Compound & Symmetry & Functional & Remark & Result & observed \\
\hline
CuCrS$_{2}$ & R$\bar{3}$m & r²SCAN+rVV10 & - & site magnetic moment (max.) 2.75 μ_B; μ_0M_s 0.00 T; energy by which FM order is favored over the best competing order -2 meV per magnetic atom & CuCrS2 (R3m): ordered moment = 2.37 μB (for Cr, by neutron diffraction) \\
CuVO$_{2}$ & C2/m & r²SCAN+U & the magnetic order is undecided & site magnetic moment (max.) 1.52 μ_B; μ_0M_s 0.00 T & - \\